Calculated properties

coesite (SiO2) (C2/c)
functional: GW (G0W0@r2SCAN)
calculated band gap: 9.54 eV
expt.: SiO2 (amorphous, fused silica): band gap = 9.0 eV (298 K)

V<sub>2</sub>O<sub>2</sub>(OH)<sub>3</sub> (Cm, monoclinic)
functional: DFT (r2SCAN)
calculated band gap: 0.54 eV

RbZnAuSe<sub>2</sub> (Cmme, orthorhombic)
functional: HSEsol
calculated band gap: 2.38 eV

LiMn2O4 (R-3m)
functional: r2SCAN+U
calculated band gap: 0.00 eV
expt.: LiMn2O4 (Fd-3m): band gap = 1.2 eV